Simulation summary

- CaNb2O6 in Pbcn: PET-OMATPES (a learned potential that was trained on r2SCAN), at its own relaxed structure and not DFT's volume 12.8 Å³/atom; vs experiment: volume = 12.41 Å³/atom (diffraction)
- Rb2CO3 in #14: r2SCANh volume 17.9 Å³/atom; vs experiment: volume = 17.97 Å³/atom (diffraction)
- beta-Mg2Si: PBE0 volume 21.1 Å³/atom; vs experiment: volume = 21.22 Å³/atom (diffraction)
- orthorhombic CaBr2: r2SCAN-L volume 32.5 Å³/atom; vs experiment: volume = 32.74 Å³/atom (diffraction)
- bcc K: HSE06+D3 volume 68.4 Å³/atom; vs experiment: volume = 72.23 Å³/atom (78 K, diffraction)
- InNd4SbS9 in #96: optB88-vdW volume 24.2 Å³/atom; vs experiment: volume = 23.53 Å³/atom (293 K, diffraction)
- Ta2CaO6 in #62: r2SCAN+D3 volume 12.3 Å³/atom; vs experiment: volume = 12.41 Å³/atom (diffraction)
- Ga3Rh in #136: r2SCAN+D3 volume 17.0 Å³/atom; vs experiment: Ga3Rh (Cmc21): volume = 15.56 Å³/atom (diffraction)
- monoclinic VAg3O4: r2SCAN0 volume 14.7 Å³/atom; vs experiment: volume = 14.55 Å³/atom (153 K, diffraction)
- CsOH in #36: DFT-PBE volume 19.8 Å³/atom
- NbF5 in #12: vdW-DF3-opt2 volume 14.1 Å³/atom; vs experiment: volume = 14.72 Å³/atom (diffraction)
- orthorhombic ZnAs: LAK volume 20.6 Å³/atom; vs experiment: volume = 19.46 Å³/atom (100 K, diffraction)
- spinel CoCr2O4 in Fd-3m: DFT-PBE volume 10.4 Å³/atom; vs experiment: volume = 10.34 Å³/atom (diffraction)
- vysotskite (PdS) in P42/m: MS2 volume 17.3 Å³/atom; vs experiment: volume = 17.08 Å³/atom (diffraction)
- fcc Ni: r2SCAN, at 300 K with vibrations volume 10.6 Å³/atom; vs experiment: volume = 10.94 Å³/atom (diffraction)
- W2LuKO8 in #15: r2SCAN0 volume 12.7 Å³/atom; vs experiment: volume = 12.85 Å³/atom (293 K, diffraction)
- spinel Rh2CuS4: hybrid DFT (HSE06) volume 16.8 Å³/atom; vs experiment: volume = 16.76 Å³/atom (diffraction)
- CrB-type NbB in #63: r2SCAN+rVV10 volume 11.4 Å³/atom; vs experiment: volume = 11.39 Å³/atom (diffraction)
- otavite (CdCO3) in #167, single point on the r2SCAN geometry: AFQMC (remark: in a supercell of 10 atoms, carried to the infinite crystal by the RPA) volume 11.3 Å³/atom; vs experiment: volume = 11.39 Å³/atom (diffraction)
- Y5Si3 in P63/mcm: BEEF-vdW volume 24.5 Å³/atom
- pyrite-type RuSe2: BLYP volume 19.2 Å³/atom; vs experiment: volume = 17.41 Å³/atom (diffraction)
- CsErZnSe3 in Cmcm: hybrid DFT (HSE06) volume 30.4 Å³/atom; vs experiment: volume = 29.45 Å³/atom (153 K, diffraction)
- Re2C in #194: HSEsol volume 11.2 Å³/atom
- rock-salt TiN in Fm-3m: SCAN volume 9.4 Å³/atom; vs experiment: volume = 9.51 Å³/atom (diffraction)
- skutterudite Ru4EuSb12: DFT (LDA) volume 22.9 Å³/atom
- Heusler Pd2LiGe: r2SCANh volume 13.6 Å³/atom
- orthorhombic GaLaO3: DFT (r2SCAN) volume 11.8 Å³/atom; vs experiment: volume = 11.74 Å³/atom (diffraction)
- Mn2Ti Laves phase: optB88-vdW volume 12.5 Å³/atom; vs experiment: volume = 13.27 Å³/atom (diffraction)
- Mn3B4 in Immm: r2SCAN+rVV10 volume 8.1 Å³/atom; vs experiment: volume = 8.24 Å³/atom (diffraction)
- antifluorite Mg2Sn in Fm-3m: r2SCANh volume 25.6 Å³/atom; vs experiment: volume = 25.73 Å³/atom (diffraction)
- UO in #225: r2SCAN+D4 volume 14.4 Å³/atom; vs experiment: volume = 14.89 Å³/atom (diffraction)
- Ti2Na2As2O in #139: r2SCAN+D3 volume 17.5 Å³/atom